{"compound": "monoclinic La2O2(O2)", "space_group": "C2/m", "method": "r2SCAN", "theoretical energy band gap [eV]": 3.96}
{"compound": "monoclinic RbAuBr4 (rubidium tetrabromoaurate(III))", "space_group": "P21/c", "method": "HSE06+D3", "heat of formation [eV/atom]": -0.80, "measured": "formation enthalpy -497.5 kJ/mol, or -0.8594 eV/atom (isoperibol solution calorimetry)"}
{"compound": "tetragonal Rh8Zn", "space_group": "I4/mmm", "method": "r2SCAN", "largest atom-resolved magnetic moment [μB]": 0.57, "magnetic polarization J [T]": 0.37, "spin polarization ratio at the Fermi energy (absolute value) [%]": 3, "min(E_non-FM) − EFM [meV per magnetic atom]": 8}
{"compound": "TiNbIn2", "space_group": "P4/mmm", "method": "r2SCAN", "heat of formation [eV/atom]": -0.17}
{"compound": "CoFe2S4", "space_group": "Pban", "method": "r2SCAN", "largest atom-resolved magnetic moment [μB]": 3.26, "magnetic polarization J [T]": 0.00, "min(E_non-FM) − EFM [meV per magnetic atom]": -128}
{"compound": "cubic La4Pb3", "space_group": "I-43d", "method": "PBE", "average volume per atom [A^3/atom]": 35.1, "measured": "volume 33.81 Å³/atom (diffraction)"}
{"compound": "tetragonal Ca3Sc2C7", "space_group": "I4/mmm", "method": "r2SCAN", "heat of formation [eV/atom]": -0.21}
{"compound": "hexagonal TiClF3", "space_group": "P63/m", "method": "r²SCAN+rVV10", "shear modulus [GPa]": 19, "modulus of elasticity in tension [GPa]": 45}
{"compound": "LuYCl6", "space_group": "R3", "method": "r2SCAN", "average volume per atom [A^3/atom]": 31.1}
{"compound": "CsNaAs2O6", "space_group": "P1", "method": "r2SCAN", "heat of formation [eV/atom]": -1.63}
{"compound": "monoclinic SrReO2F2", "space_group": "Pc", "method": "r2SCAN", "density [g cm⁻³]": 6.91, "energy above the convex hull of competing phases [meV per atom]": 357, "cohesive energy Ec [eV/atom]": 5.38}
{"compound": "MgCoNiGa", "space_group": "P4/nmm", "method": "r2SCAN", "density [g cm⁻³]": 7.16, "cohesive energy Ec [eV/atom]": 3.64, "N(EF) [per eV per atom]": 0.29}
{"compound": "orthorhombic LuCrB4", "space_group": "Pbam", "method": "r2SCAN", "density [g cm⁻³]": 7.95, "energy above the convex hull of competing phases [meV per atom]": -141, "cohesive energy Ec [eV/atom]": 6.16, "N(EF) [per eV per atom]": 0.03}
{"compound": "orthorhombic PCl9", "space_group": "Imm2", "method": "r²SCAN+D4", "density [g cm⁻³]": 2.10, "energy above the convex hull of competing phases [meV per atom]": 1}
{"compound": "tetragonal LaCuOTe (lanthanum copper oxytelluride)", "space_group": "P4/nmm", "method": "HSE06", "theoretical energy band gap [eV]": 2.21, "measured": "band gap 2.4 eV (indirect)"}
{"compound": "W2Mo2B3", "space_group": "Imm2", "method": "r2SCAN", "magnetic moment [μ_B/atom]": 0.00}
{"compound": "monoclinic Li2Fe2MoO5", "space_group": "P21", "method": "r²SCAN+U", "magnetic moment [μ_B/atom]": 0.00}
{"compound": "monoclinic NHCl", "space_group": "Cm", "method": "r²SCAN+rVV10", "magnetic moment [μ_B/atom]": 0.00}
{"compound": "triclinic Li2CrO3", "space_group": "P-1", "method": "r²SCAN+U", "average volume per atom [A^3/atom]": 9.7}
{"compound": "cubic Zr3Ir", "space_group": "Pm-3n", "method": "PBE", "density [g cm⁻³]": 9.74, "cohesive energy Ec [eV/atom]": 6.93, "N(EF) [per eV per atom]": 1.25}
{"compound": "orthorhombic Sc2RhIr4AlB2", "space_group": "Cmmm", "method": "r2SCAN", "heat of formation [eV/atom]": -0.92}
{"compound": "MnPO4", "space_group": "I-4", "method": "r²SCAN+U", "average volume per atom [A^3/atom]": 13.2}
{"compound": "monoclinic Cs2SrMgBi2", "space_group": "P21/m", "method": "r²SCAN+rVV10", "incompressibility [GPa]": 21}
{"compound": "tetragonal TlBiOF2", "space_group": "P4/nmm", "method": "r2SCAN", "magnetic moment [μ_B/atom]": 0.00}